Simulation summary

| Compound | Space group | Case | Method | Remark | Result | experiment |
|---|---|---|---|---|---|---|
| MgScIr4 | F-43m | - | PBEsol | - | V/N 16 Å^3/atom | - |
| Al3NiTi2 | R-3m | - | HSE06 | - | V/N 15 Å^3/atom | - |
| C7H5N | Pc | - | HSE06+D3 | - | conduction-band effective mass 2.12 m_0 | - |
| GdNbO4 | I41/a | +2.4% biaxial strain in the (001) plane | PBEsol | - | calculated energy band gap 3.3 eV | GdNbO4 (C2/c): optical gap 4.93 eV (from a fit that allows for excitons, at an unstated temperature, by diffuse reflectance, on a powder) |
| AuIrZr2 | Pmc21 | constrained to the Zr2NiAu lattice | AM05 | - | electronic density of states near the Fermi level (within about 0.2 eV) 0.642 states/eV per atom | - |
| RbAlI4O12 | C2 | - | LDA | - | calculated E_g (direct) 3.271 eV | - |
| K3SeF | Pm-3m | on the lattice of K3TeF | GW (G0W0 from LDA) | - | calculated E_g (direct) 3.392 eV | - |
| DyRuNi | Imma | - | PBEsol | - | total magnetic moment per atom 1.6 μB/atom | - |
| Zr3Se4Te2 | C2/m | - | LDA | doubtful: it includes the strain energy of another functional's geometry | formation enthalpy -1.2 eV atom⁻¹ | - |
| AlNb4Ti5 | P4/mmm | - | PBEsol | - | compression modulus 137 GPa | - |
| Sr2ZrSnO6 | C2/m | - | PBEsol | - | modulus of rigidity (Hill average) 78.50 GPa; VRH Young's modulus 202.1 GPa; Poisson's ratio from the Hill-averaged bulk and shear moduli 0.287; polycrystalline longitudinal sound velocity 6.659 km s⁻¹; aggregate shear-wave velocity V_S 3.637 km s⁻¹ | - |
| BaSrCo4O8 | P-3 | +1.5% uniaxial strain along [0001] | PBEsol | - | mean ε_trans -0.467 % | - |
| Cd3SeTe2 | P-3m1 | - | r2SCAN | - | V/N 26 Å^3/atom | - |
| Pd3Pt2Co | R32 | - | EAM (force field) | - | compression modulus 240 GPa | - |
| In2Ni3Te2 | C2/m | - | r2SCAN | - | mean distance between the indium site and the 5 closest atoms 2.673 Å | - |
| Zr3TiC2Pb2 | P3m1 | - | HISS+SOC | - | calculated energy band gap 0.0 eV | - |
| ScTi2CrO6 | R3 | - | PBEsol | doubtful | formation enthalpy -2.9 eV atom⁻¹ | - |
| GeGaF5 | C2/c | constrained to the SnGaF5 lattice | r2SCAN | - | median optical transition energy E_med 9.268 eV | - |
| Nb6Ta | I4/mmm | biaxial ε_∥ = +1.6%, (001) plane | HSE06 | - | calculated energy band gap 0.0 eV | - |
| AlGa4In2P7 | R3m | - | PET-OMAD-S (machine-learned potential) | - | compression modulus 73 GPa | - |
| Ta3Hf2Cr3C8 | P2/m | - | HISS | - | total magnetic moment per atom 0.5 μB/atom | - |
| CdInSbTe | R3m | - | HSE06 | - | calculated energy band gap 0.8 eV | - |
| Fe3B | I-42m | biaxial ε_∥ = -3.6%, (100) plane | PBEsol | - | V/N 9 Å^3/atom | - |
| AlGa4InN6 | P3 | under uniaxial strain of -0.5% in the [0001] direction | PBEsol | - | photon energy at which the absorption coefficient reaches 10 μm⁻¹ 3.418 eV; reflectivity at 589 nm 20.86 %; n(589 nm) 2.641; absorption index k at 589 nm 0.303; n(193 nm) 2.592; absorption index k at 193 nm 1.422 | - |